Calculated properties

AM05 gives CTiO4 (F-43m, no. 216) a volume of 16.4 Å³/atom.
DFT-r2SCAN gives AuInO (Cmme, no. 67) a volume of 20.4 Å³/atom.
DFT-PBE gives MoZrN2 (P-3m1, no. 164) a volume of 11.2 Å³/atom.
PET-OMAD-S (machine-learned potential) gives WReO6 (P4/mmm) a volume of 13.5 Å³/atom.
rev-vdW-DF2 predicts that TiPbCSe (R3m, no. 160) ((0001) plane strained biaxially by +1.5%) has a volume of 25.1 Å³/atom.
DFT-r2SCAN gives TiZr2HfSi4 (Pmm2, no. 25) (P = 12 GPa) a volume of 15.6 Å³/atom.
MACE-MPA-0 (machine-learned potential) gives NaAgNb2O6 (R3) (at 2 GPa) a volume of 12.5 Å³/atom.
PBE+D3(BJ) predicts that SnS2 (Fd-3m) has a volume of 23.1 Å³/atom.
When Ni (Fm-3m) at ambient pressure is measured, the volume is 10.94 Å³/atom (293 K, diffraction). SevenNet-0 (machine-learned potential) predicts that Ni (P = 6 GPa) has a volume of 10.5 Å³/atom.
CHGNet 0.3.0 (machine-learned potential) predicts that In2Ga3P2As3 (Imm2) has a volume of 24.6 Å³/atom.
SevenNet-l3i5+D3(BJ) (machine-learned potential) gives SrPbTi2O6 (I-42m) (+2% uniaxial strain along [001]) a volume of 12.2 Å³/atom.
DFT-PBEsol gives Pb5SnC4Ge2 (P3m1, no. 156) (P = 1 GPa) a volume of 21.0 Å³/atom.
SevenNet-0 (machine-learned potential) gives ZnCdMg2Se4 (P4/mmm, no. 123) ((110) plane strained biaxially by -2.25%) a volume of 20.9 Å³/atom.
r²SCAN+rVV10 predicts that YLiPCl (R3m, no. 160) ((0001) plane strained biaxially by +0.75%) has a volume of 22.3 Å³/atom.
MACE-MPA-0 (machine-learned potential) gives Ni5Pt4Fe3 (Pmmm, no. 47) (uniaxial [001] strain of +2.4%) a volume of 13.1 Å³/atom.
In experiments on YN (Fm-3m), the volume is 14.50 Å³/atom (diffraction). DFT (LDA) predicts that rock-salt YN (Fm-3m) has a volume of 14.1 Å³/atom.
DFT-PBE gives MoZrK2O6 (P4/mmm, no. 123) (P = 2 GPa) a volume of 13.4 Å³/atom.
As measured, unstrained ZrO2 (Pca21) has a volume of 11.28 Å³/atom (diffraction). rigid-ion Morse (force field) gives polar orthorhombic ZrO2 ((001) plane strained biaxially by +2%) a volume of 11.7 Å³/atom.
DFT-PBEsol predicts that Ga3InCu4O8 (P-3m1, no. 164) has a volume of 11.6 Å³/atom.
LAK predicts that BiAgO2 (R-3m, no. 166) has a volume of 19.1 Å³/atom.
PET-OMat-S (machine-learned potential) predicts that Hg2Cd3Se5 (I-4m2, no. 119) ((110) plane strained biaxially by -3.6%) has a volume of 29.5 Å³/atom.
In experiments on unstrained ZrS (P4/nmm), the volume is 19.88 Å³/atom (diffraction). PET-MAD-S 1.6 (machine-learned potential) gives ZrS (P4/nmm) (-1% biaxial strain in the (100) plane) a volume of 18.4 Å³/atom.
PET-OMat-S (machine-learned potential) gives SiSn (R3m, no. 160) a volume of 27.9 Å³/atom.
PBE+D3(BJ) gives NbTaS2Te2 (P-6m2, no. 187) ((0001) plane strained biaxially by +1.5%) a volume of 21.5 Å³/atom.
MACE-MPA-0 (machine-learned potential) gives BiSb (P21/m) (-2% uniaxial strain along [001]) a volume of 34.6 Å³/atom.
Experimentally, unstrained SiC (R3m) has a volume of 10.35 Å³/atom (diffraction). AM05 predicts that 4H-SiC ((0001) plane strained biaxially by +1.5%) has a volume of 10.6 Å³/atom.
MACE-MPA-0 (machine-learned potential) predicts that TiZrPb2O6 (P4mm, no. 99) has a volume of 14.7 Å³/atom.
PET-OMat-S (machine-learned potential) predicts that Al6Sn (C2/m, no. 12) has a volume of 18.6 Å³/atom.
GFN1-xTB (tight binding) predicts that SnSi5 (P-3m1, no. 164) has a volume of 23.4 Å³/atom.
DFT-PBE predicts that Pb2STe (Pm, no. 6) has a volume of 33.2 Å³/atom.
PET-OMat-S+D3(BJ) (machine-learned potential) gives MoWS3Se (P3m1, no. 156) ((0001) plane strained biaxially by +0.8%) a volume of 18.3 Å³/atom.
Experiment gives unstrained InNaS2 (R-3m) a volume of 20.76 Å³/atom (diffraction). DFT-PBEsol predicts that InNaS2 (R-3m, no. 166) ((0001) plane strained biaxially by +3%) has a volume of 21.5 Å³/atom.